DFT results

orthorhombic Mn5Ga (Cmmm, No. 65); r²SCAN; atomic volume 15 Å3/atom
hexagonal Mg2Ga (P-62c, No. 190); r²SCAN; atomic volume 20 Å3/atom; vs measured: volume = 20.15 Å³/atom (diffraction)
hexagonal SrGaGe (P63/mmc, No. 194); r²SCAN; atomic volume 25 Å3/atom
orthorhombic GeIrO4 (Cmmm, No. 65); r²SCAN; atomic volume 10 Å3/atom
orthorhombic Cu2ZnSnSe2S2 (Fmm2, No. 42); r²SCAN; atomic volume 21 Å3/atom
NaCl-type calcium selenide; r²SCAN; atomic volume 26 Å3/atom
tetragonal LiAgGa2Se4 (I-4, No. 82); r²SCAN+rVV10; atomic volume 24 Å3/atom
TiCrMn (Amm2); r²SCAN; atomic volume 14 Å3/atom